DFT results

According to HSE06@PBE, Ca2SeSO6 (Pmn2_1, No. 31) (biaxially strained by +3.6% in the (001) plane, cell otherwise fixed) has a calculated minimum direct band gap of 5.809 eV.
According to r2SCAN meta-GGA, wurtzite ZnTe (P6$_3$mc, hexagonal) has a calculated minimum direct band gap of 2.079 eV. In the lab, ZnTe (P63mc) shows a band gap of 2.3 eV (nanostructure, micro-photoluminescence of single nanowires at room temperature).
At the HSE06@PBE level, Mo4SSeTe6 (Pm) shows a calculated minimum direct band gap of 1.149 eV.
At the HSE06+SOC level, PbSiCTe (R3m, rhombohedral) shows a calculated minimum direct band gap of 0.922 eV.
According to GW (G₀W₀@PBE), Mg$_3$HgS$_2$Se$_2$ (P3m1, trigonal) (under biaxial strain of -2% in the (11$\bar{2}$0) plane) has a calculated minimum direct band gap of 1.885 eV.
According to PBE+D3, GaInO$_3$ (Cm, monoclinic) (+3% [010] uniaxial strain, lateral dimensions fixed) has a calculated minimum direct band gap of 0.975 eV. Experiment gives unstrained GaInO3 (β-Ga2O3 type, C2/m) a band gap of 3.3 eV (approximate).
According to PBE+U, Ti$_2$BiNaO$_6$ (R3, rhombohedral) has a calculated minimum direct band gap of 2.859 eV. As measured, Bi0.5Na0.5TiO3 (rhombohedral perovskite, R3c) has a band gap of 3.3 eV.
At the DFT (PBEsol) level, Al$_5$In$_2$AsSb$_4$P$_2$ (Cm, monoclinic) (+0.5% uniaxial strain parallel to [100]) shows a calculated minimum direct band gap of 0.537 eV.